A nanosheet of Pd₂TeSeS₂ was studied in GGA-PBE (remark: doubtful), where its IP equals 5.23 eV.
Within GGA-PBEsol, Cd₂P₃I(001) surface (space group C2/c) (11.1 Å slab) is found to have an IP of 4.99 eV.
Experiment gives SnSe (orthorhombic (GeS-type, Pnma)) an ionisation energy of 4.92 eV ((100) face, XPS secondary cut-off). Within GGA-PBEsol, rock-salt SnSe(001) surface (space group Fm3̄m) (6.0 Å slab) is found to have an IP of 4.25 eV.
Within HSE06@PBE, AlInN₂(010) surface (space group Cm) (8.3 Å slab) is found to have an IP of 6.08 eV.